Ba2B10O17 (P-1): theory against experiment

Volume. Measurements give 10.64 Å³/atom (296 K, diffraction). Calculations give 10.3 Å³/atom with LDA, 10.6 Å³/atom with vdW-DF-cx, 10.79 Å³/atom with r2SCAN, 10.82 Å³/atom with rVV10, 10.57 Å³/atom with r2SCAN+D3, 10.7 Å³/atom with rev-vdW-DF2, 10.73 Å³/atom with r2SCANh, 10.63 Å³/atom with r2SCAN0, 10.61 Å³/atom with vdW-DF3-opt2, 10.93 Å³/atom with PBE+D3, 10.55 Å³/atom with HSE06+D3, 10.63 Å³/atom with SCAN, 10.48 Å³/atom with r2SCAN+rVV10 and 11.01 Å³/atom with revPBE+D3.